First-principles data

Within PBEsol, TiV2MoN4 (P3m1) (P3m1 order with 4% unlike pairs) is found to have a DOS within ~0.4 eV of EF of 0.426 states/eV per atom and an energy per atom referenced to the P3m1-ordered phase with 9% unlike pairs of 4.341 meV/atom. AuCuSn8 (C222) was studied in PBEsol, where its formation energy per atom equals -0.1 eV atom⁻¹. Within PBEsol, tetragonal As2CaCoNi (I-4m2) (under biaxial strain of +2% in the (110) plane, other dimensions fixed) is found to have a net magnetization of 0.2 Bohr magnetons per atom. Within PBEsol, trigonal CoCuPdSn (P3m1) is found to have a mean Fermi velocity ⟨vF⟩ of 1.636 10⁵ m/s, an orientationally averaged unscreened plasma frequency of 1.757 eV, a free-carrier plasma energy in the ab plane of 1.672 eV, a Drude plasma frequency for light polarized along c of 1.916 eV, a direction-averaged ρλ of 37.54 10⁻¹⁶ Ω m² and a product of resistivity and electron mean free path in the ab plane of 40.69 10⁻¹⁶ Ω m². Within r2SCAN, rhombohedral AlGaInScSe6 (R3) (remark: doubtful: it includes the strain energy of another functional's geometry) is found to have a formation energy per atom of -1.0 eV atom⁻¹. Within GW (G₀W₀@PBE), tetragonal lanthanum tantalate (LaTaO4) (P-4m2) is found to have a calculated band-gap energy of 3.3 eV. Bi2RuFeO6 (R3) (-1.2% biaxial strain in the (0001) plane) was studied in PBE (remark: not the ground state; doubtful), where its net magnetization equals 0.4 Bohr magnetons per atom. Hg2SSe (P3m1) was studied in PBE, where its B0 equals 45 GPa. Within PBE, trigonal AlGaInP3 (P3m1) is found to have an atomic volume of 23 Å³ per atom. orthorhombic Ba2CdGeO5 (Pmm2) (at p = 12 GPa) was studied in revPBE, where its DOS within ~0.2 eV of EF equals 0.166 states/eV per atom. orthorhombic CoNi3Si8 (Cmmm) was studied in PBE, where its unit-cell parameter a equals 7.663 Å, its b equals 10.80 Å, its c equals 3.820 Å, its density ρ equals 4.829 g/cm^3, its mean NN distance equals 2.324 Å and its minimum first-shell coordination distance d_min of Co equals 2.310 Å. tetragonal Cd2CsKN4Y2 (I-42m) (+1.6% (001) biaxial strain) was studied in WC, where its calculated minimum direct band gap equals 1.073 eV. Within HSE06+D3(BJ)-ATM, monoclinic ZrO2 (P21/c) is found to have a calculated band-gap energy of 5.2 eV. Experiment gives it a band gap of 5.5 eV. monoclinic HfMo2N6W3 (C2/m) (-3.6% (001) biaxial strain) was studied in SevenNet-0 (machine-learned potential), where its atomic volume equals 10 Å³ per atom. Within r2SCAN+rVV10, wurtzite magnesium telluride (P63mc) (+1% [1-100] uniaxial strain) is found to have a calculated band-gap energy of 3.1 eV. In the lab, unstrained MgTe (β, wurtzite, P63mc) shows a band gap of 3.49 eV (direct). Within r2SCAN+rVV10, CdCl2-type nickel chloride (R-3m) (-1% (0001) biaxial strain) is found to have a net magnetization of 0.7 Bohr magnetons per atom. rhombohedral C4Hf4OZr (R3m) was studied in PBE, where its atomic volume equals 13 Å³ per atom. Within Stillinger-Weber (force field), trigonal Cd5HgSe8Zn2 (P3m1) is found to have a lowest ω_opt(Γ) (< 0 if imaginary) of 22.39 1/cm. Within LDA, CdIn2Se2Te2 (C2) (-1.5% uniaxial strain along [100]) is found to have an effective mass of electrons of 0.07 mₑ. rhombohedral CuO3Ta (R-3c) was studied in MACE-MPA-0+D3(BJ) (machine-learned potential), where its GH equals 69.66 GPa, its VRH-averaged elastic modulus E equals 188.7 GPa, its largest normal-mode wavenumber at the simulation cell's Brillouin-zone center equals 830.4 1/cm, its Poisson's ratio (Hill) equals 0.354, its vL (polycrystal) equals 5.961 km/s and its speed of sound (shear waves, polycrystal) equals 2.832 km/s. Within PBEsol, orthorhombic Al3AsIn3Sb5 (Pmm2) (+1% (001) biaxial strain) is found to have an energy relative to the unstrained structure of 1.343 meV/atom and an average in-plane stress (tensile positive) of 0.692 GPa. Within LDA, Y3ScCu4 (Im-3m) (+3% biaxial strain in the (001) plane) (remark: doubtful: the k-mesh, or the interpolation on it, may be too coarse) is found to have a DOS within ~0.2 eV of EF of 0.650 states/eV per atom. tetragonal Al4CuRu (P4/mmm) (+1.5% (110) biaxial strain) was studied in PBEsol, where its unit-cell parameter a equals 4.272 Å, its c equals 5.472 Å, its density ρ equals 4.534 g/cm^3, its mean NN distance equals 2.527 Å, its minimum first-shell coordination distance d_min of Ru equals 2.523 Å and its longest Ru bond length in the first coordination shell equals 2.736 Å. Within PBE, orthorhombic GaIn3N4 (Pmm2) is found to have a calculated band-gap energy of 0.0 eV.